First-principles data

crystal  space group  case  theory  cell volume per atom [Å^3/atom]  experiment
Ti2GaSeS2  C2  under uniaxial strain of -1.2% in the [010] direction  PET-OMAD-S (machine-learned potential)  16.0  -
NiCd3  Pm-3m  -  DFT (PBE)  17.6  -
Au4In7Bi  Amm2  -  DFT (PBE)  25.4  -
rutile-type manganous fluoride  -  -  DFT (r2SCAN)  13.0  volume 13.10 Å³/atom (diffraction)
Cd2ZnS2Se  P3m1  -  DFT (PBEsol)  24.0  -
WNiSi4  R-3m  at 2.5 GPa  DFT (PBE)  14.6  -
YFeF6  P42/m  -  PBE+U  12.6  -
fcc Ir  Fm-3m  -  DFT (PBEsol)  14.1  volume 14.15 Å³/atom (diffraction)